We ran PBE on BaZrO3 in Cmmm (on the lattice of PbZrO3) and found that its mean NN distance is 2.269 Å and its avg. NN distance at the Ba site (5 neighbors) is 2.962 Å.
When GeSi in Pmma is calculated with r2SCAN, the theoretical density is 3.920 g cm⁻³, the mean NN distance is 2.385 Å, the cell length a is 3.921 Å, the unit cell dimension b is 3.926 Å, the cell length c is 5.544 Å and the avg. NN distance at the Si site (4 neighbors) is 2.385 Å.
When platinum is calculated with GFN1-xTB (tight binding), the volume per atom is 17.3 Å^3/atom. Experimentally, it has a volume of 15.09 Å³/atom (diffraction).
When AlPbPt3Zn3 in Amm2 is calculated with PBE, the theoretical density is 12.48 g cm⁻³, the mean NN distance is 2.595 Å, the cell length a is 3.608 Å, the unit cell dimension b is 8.741 Å, the cell length c is 8.570 Å and the avg. NN distance at the Pb site (10 neighbors) is 3.006 Å.
We ran HSE06@PBE on AlGaIn4P6 in Cm and found that its computed min. direct gap is 1.782 eV.
We ran PBE on zirconium dioxide in Pca21 (under uniaxial strain of -0.8% in the [001] direction) and found that its mh* (harmonic average over directions) is 1.915 m_0, its strain energy is 0.782 meV atom⁻¹ and its stress along the uniaxial loading direction (positive for tension) is -2.485 GPa.
We ran PBE on Al2RhRu in P4/mmm (under uniaxial strain of -2% in the [110] direction) and found that its average strain perpendicular to the loading direction is 0.544 %.
When PtSeTeZn in P4/mmm (uniaxial strain ∥ [110]: +2.4%, transverse dimensions constant) is calculated with PBEsol (remark: doubtful), the strain energy is 7.010 meV atom⁻¹.